Calculated properties

Compound & Symmetry & Case & Functional & Remark & Calculated band-gap energy [eV] & expt. \\
\hline
NaAg2SbS4 & I-42m & (100) surface, 6.1 Å film & HSE06@PBE & - & 2.43 & - \\
YInN2 & I41/amd & (001) surface, 9.4 Å film & LDA & - & 0.00 & - \\
FeS$_4$Ti$_2$ & C2/m, monoclinic & - & PBE & - & 0.00 & - \\
1T-Se$_2$Ta & - & - & LDA (VWN) & - & 0.00 & Se2Ta (2H, P63/mmc): band gap = 0 eV (a metal, no gap) \\
In3AlGa2N6 & C2/m & - & PBE & - & 0.75 & - \\
Na$_8$O$_{10}$SeTe & P1, triclinic & - & HSE06@PBE & - & 3.13 & - \\
MgCdZn2O4 & Amm2 & (010) surface, 8.0 Å film & HSE06 & - & 0.62 & - \\
Mo$_2$SSe$_2$Te & - & free-standing 2D crystal & r²SCAN & - & 1.45 & - \\
wolframite-type ScNbO4 & P2/c & - & HSE06 & - & 5.07 & band gap = 4.8 eV (monoclinic wolframite-type, powder, UV-vis diffuse reflectance) \\
HfO$_4$Zr(100) & Pmmn, orthorhombic & film 7.1 angstroms in thickness & PBE0@PBE & - & 6.15 & - \\
Na$_3$S$_4$Sb(001) & I$\bar{4}$3m, cubic & film 14.2 angstroms in thickness & LDA & - & 1.96 & - \\
CGeMgSe & Pmm2, orthorhombic & - & r²SCAN & - & 0.47 & - \\
rutile HfO$_2$(001) & P4$_2$/mnm, tetragonal & film 4.9 angstroms in thickness & HSE06@PBE & - & 4.12 & bulk HfO2 (phase not stated): band gap = 6.0 eV \\
Li & - & slab cut parallel to the (110) plane, slab thickness of about 7 Å & PBE & - & 0.00 & - \\
NbO$_4$Ti & Pnc2, orthorhombic & - & PBE & - & 0.00 & - \\
Ba4HfZrPb2O12 & I4/mmm & - & HSE06@PBE & - & 1.62 & - \\
Hf$_4$Se$_{10}$Ti & C2/m, monoclinic & free-standing 2D crystal, 2-layer stack & LDA & doubtful: the gap is so narrow that the bands may be crossed or inverted & 0.10 & - \\
hcp Ru & P63/mmc & (11-20) surface, 6.8 Å film & PBE & - & 0.00 & bulk Ru (hexagonal, P63/mmc): band gap = 0 eV (a metal, no gap) \\
RuSeTe & Pmn21 & (100) surface, 3.9 Å film & optB86b-vdW & - & 0.00 & - \\
delafossite AgInO$_2$ & R$\bar{3}$m, rhombohedral & - & HSE06 & - & 1.50 & optical gap = 2.1 eV (from a Tauc plot, at an unstated temperature, by diffuse reflectance, on a powder) \\
In$_2$N$_5$Sc$_3$ & Immm, orthorhombic & - & rev-vdW-DF2 & - & 1.11 & - \\
MoGaSi & P3212 & (0001) surface, 11.0 Å film & RPBE & - & 0.00 & - \\
zinc blende AlP(110) & - & film 5.8 angstroms in thickness & HSE06 & - & 1.01 & bulk AlP (F-43m): band gap = 2.45 eV (300 K, indirect) \\
ZnSiN2 & R3m & (11-20) surface, 9.2 Å film & GLLB-SC & - & 2.70 & - \\